First-principles data

rhombohedral B1 Br2 Sc1 Zr1 [#160]
functional: rev-vdW-DF2
D_calc: 4.83 g/cm3

YTaON2 [Cc]
functional: r2SCAN
calculated Eg: 2.57 eV
measured: YTaON2 (alloy, Pnma): band gap 2.1 eV (diffuse reflectance)

Li4Sc5Po6Te4 [P-3m1]
functional: r²SCAN+rVV10
D_calc: 6.37 g/cm3
decomposition energy (negative if stable): 37 meV atom⁻¹
cohesion energy: 3.91 eV atom⁻¹
DOS at the Fermi level: 0.15 per eV per atom

monoclinic Mg1 Rh3 Te6 [#7]
functional: r2SCAN
net spin moment: 0.00 μ_B/atom

monoclinic Na8 O10 P2 [#12]
functional: HSE06
calculated Eg: 4.53 eV

cubic In8 Pt3 [#221], (111)-oriented surface
functional: r²SCAN+rVV10
surface energy σ: 0.99 J m⁻²

MgCu2-type SrPt₂, (311)-oriented surface
functional: r2SCAN
surface energy σ: 1.22 J m⁻²

tetragonal Mo8 Sb1 Zn1 [#99]
functional: r2SCAN
calculated Eg: 0.00 eV

LuNiB4 [Cmmm]
functional: PBE
net spin moment: 0.00 μ_B/atom

cubic La3 Pb1 [#221], (100)-oriented surface
functional: PBE
surface energy σ: 0.76 J m⁻²

cubic Ag3 Nb1 Te4 [#215]
functional: r²SCAN+rVV10
net spin moment: 0.00 μ_B/atom

SiO₂ (zeolite framework type AFI, T = 270 K, P = 2 bar), 20% Xe, balance Kr, regeneration at 0.02 bar
functional: VASP (PBE-D3)
deliverable capacity: 0.421 mmol/g
share released: 38.2 %

orthorhombic Ca2 Cu10 H1 [#38]
functional: r2SCAN
ΔHf: -0.10 eV atom⁻¹

rhombohedral Ca3 H2 O4 [#166]
functional: r²SCAN+rVV10
ΔHf: -2.59 eV atom⁻¹

NaLiAgTaS4 [I222]
functional: HSE06
calculated Eg: 2.70 eV

PuNi5 [P6/mmm]
functional: r2SCAN
ΔHf: -0.22 eV atom⁻¹

trigonal C1 In2 Ta2 [#164], (0001)-oriented surface
functional: r2SCAN
surface energy σ: 0.44 J m⁻²

tetragonal ordered Cs₀.₅Li₀.₅Ir₂Si₂ [#99]
functional: PBE
ΔHf: -0.46 eV atom⁻¹

AcPdAlSi2 [I4mm]
functional: r2SCAN
ΔHf: -0.67 eV atom⁻¹

cubic Ga3 Lu1 [#221]
functional: r2SCAN
D_calc: 8.84 g/cm3
decomposition energy (negative if stable): -25 meV atom⁻¹
cohesion energy: 3.71 eV atom⁻¹
DOS at the Fermi level: 0.41 per eV per atom

B2 IrAl
functional: r2SCAN
ΔHf: -1.04 eV atom⁻¹
measured: formation enthalpy -185.5 kJ/mol (powder, direct synthesis calorimetry)

orthorhombic Ba1 Ga1 [#63]
functional: r²SCAN+rVV10
remark: the magnetic order is undecided
maximum local magnetic moment: 0.09 μB
μ0M: 0.07 T
magnitude of the spin polarisation P at the Fermi energy: 11 %
min(E_non-FM) − EFM: 2.7 meV per magnetic atom

hexagonal Hf1 Zr2 [#187], non-spin-polarized
functional: r2SCAN
calculated Eg: 0.00 eV
measured: Hf1 Zr2 (phase not stated): band gap 0 eV (a metal, no gap)

hexagonal As1 Ba1 Cu1 [#194]
functional: PBE
D_calc: 5.98 g/cm3
cohesion energy: 3.57 eV atom⁻¹
DOS at the Fermi level: 0.09 per eV per atom

Ge: germanium with 1 As added and 2 Ge removed, in charge state +1, structure b32625
functional: our DFT code (PBEsol)
energy relative to the starting structure: 0.00 eV

2H-tungsten(IV) sulfide [#194]
functional: r²SCAN+D4
ΔHf: -0.92 eV atom⁻¹
measured: formation enthalpy -259.4 kJ/mol (thermochemical tables)

orthorhombic Cu4 Er3 Ge4 [#71]
functional: r2SCAN
V/N: 17.0 Å³ per atom
measured: volume 17.19 Å³/atom (diffraction)

CaAl2Si2-type BaCd₂As₂, face: (0 0 1)
functional: r²SCAN+rVV10, with faces that a learned potential relaxed and DFT didn't
nanoparticle formation energy ΔEf at a size of 5 nm, using slab models relaxed only with a machine-learned interatomic potential: -0.673 eV atom⁻¹

BAs, doped with 10^19.67 cm⁻³ Be, grown at 875 °C with anion share 0.6
functional: VASP (PBEsol)
remark: an upper limit
compensating charge density (log10 of the value in cm⁻³): 12

rhombohedral Cs1 Li1 O1 [#166]
functional: HSE06+D3
net spin moment: 0.00 μ_B/atom

orthorhombic Ba1 Li1 Pt1 [#62], (100)-oriented surface
functional: r2SCAN
work function φ: 2.21 eV

monoclinic NbO₂Cl (niobium dioxychloride) [#11]
functional: r²SCAN+D4
D_calc: 3.60 g/cm3
decomposition energy (negative if stable): 16 meV atom⁻¹